G0W0@r2SCAN predicts that PtSi2 (Cmce) has an excited-electron lifetime at 2 eV from one-shot GW of 14.6 fs, a G0W0 electron inelastic scattering length at 2 eV of 10.1 nm, a G0W0 electron inelastic scattering length at 5 eV of 2.6 nm, an inelastic lifetime τ of 2 eV holes in the G0W0 approximation of 13.9 fs and a hot-hole inelastic mean free path λh at 2 eV from one-shot GW of 8.4 nm.
In the lab, GeO2 (rutile, P42/mnm) shows a band gap of 4.68 eV (10 K, optical absorption). HSE06 hybrid DFT gives GeO2 (#162) a theoretical bandgap energy of 3.13 eV.
r2SCAN meta-GGA predicts that Be2AsN3 (Imm2) (temperature: 300) has a c-axis lattice thermal conductivity at 300 K from the Boltzmann transport equation with r2SCAN of 85.96 W m-1 K-1.
In the lab, Li2ZnGeS4 (α, orthorhombic) shows a density of 2.922 g/cm³ (X-ray density). r2SCAN meta-GGA gives Li2ZnGeS4 (#82) a density of 2.91 g/cm3, a decomposition energy ΔEd (compound minus competing phases) of -22 meV per atom and a cohesive energy per atom of 3.58 eV/atom.
isotropic Eliashberg theory in r2SCAN gives MoH2 (#225) (spin-orbit: if heavy) an isotropic Eliashberg Tc of 11.7 K.
r2SCAN+rVV10 predicts that AgAuInAlTe4 (#82) has a formation energy from the elements of -0.31 eV/atom.
r2SCAN+rVV10 predicts that BF3 (#36) has a theoretical minimum vertical gap between the valence and conduction bands of 9.38 eV.
r2SCAN meta-GGA predicts that NiCuP4 (P2/m) has a density of 4.69 g/cm3, a decomposition energy ΔEd (compound minus competing phases) of 144 meV per atom, a cohesive energy per atom of 3.84 eV/atom and a Fermi-level density of states of 0.34 per eV per atom.
r2SCAN, for the best-conducting or the mean polarisation gives hcp Al a lowest plasmon energy (best-conducting or mean polarization) of 16.02 eV.
r2SCAN meta-GGA gives La4Re6O19 (I23) (wavelength: 633, thickness: 10) a reflectance at 633 nm of 19 %, a LSPR quality factor −ε′/ε″ (λ = 633 nm) of 0.00, a perceptual lightness L* of 43, a colour coordinate a* of 17, a b* (yellowness/blueness) of -9 and a chroma in the L*a*b* color space of 19.
TASK predicts that YThO2N (#156) has a theoretical smallest vertical gap minus fundamental gap at the TASK level of 0.21 eV.
r2SCAN meta-GGA predicts that Ti5C4O (#87) has a formation energy from the elements of -1.41 eV/atom.